Crystal; Space group; System; Functional; Remark; Electron affinity [eV]; expt.
trigonal GeBrI; P3m1; 2D slab, 1 monolayer; r2SCAN; doubtful; 3.52; -
orthorhombic tin silicide (SnSi2); Imm2; (010) facet, 6.1 Å slab, dangling bonds saturated with H; PBEsol; -; 3.77; -
(110) aluminium antimonide surface; -; t_film = 6.6 Å; r2SCAN; -; 4.87; electron affinity 3.6 eV ((110) face, photoelectric threshold minus the band gap)
tin(IV) selenide; -; 2D slab; HSEsol; -; 5.24; -
(110) cadmium(II) telluride surface; -; t_film = 11.7 Å; PW91; -; 3.96; CdTe (zinc blende, F-43m): electron affinity 4.28 eV (300 K)
(11-20) trigonal magnesium germanium nitride surface; P3m1; t_film = 9.6 Å; PBE+D3; -; 3.84; -
Mo2WTe6; -; sheet; PBEsol; -; 3.72; -
monoclinic SnPt2SSe5; Cm; 2D slab, 1 monolayer; PBE+D3(BJ); doubtful; 4.56; -
(10-10) 6H-zinc(II) sulfide surface; -; t_film = 7.8 Å; PBE; -; 4.17; ZnS (phase not stated): electron affinity 3.9 eV (300 K)
(110) tetragonal ordered Ge0.5Si0.5O2 surface; I4_1md; t_film = 6.5 Å; PBEsol; -; 5.46; -
(101) tetragonal strontium iron arsenide surface; I4/mmm; t_film = 3.8 Å; r2SCAN; doubtful; 4.25; -
(110) chalcopyrite magnesium silicon nitride surface; -; t_film = 4.9 Å; HSE06@PBE; -; 2.63; -
(0001) β-germanium(IV) nitride surface; -; t_film = 4.7 Å; HSE06@PBE; -; 5.68; -
(11-20) wurtzite magnesia surface; -; t_film = 9.9 Å; r²SCAN+rVV10; -; 2.26; MgO (Fm-3m): electron affinity 1 eV
lead diiodide; -; 2D slab; LDA; -; 4.00; -
(100) orthorhombic LiBiSeTe surface; Pmn2_1; t_film = 4.4 Å; r2SCAN; -; 3.57; -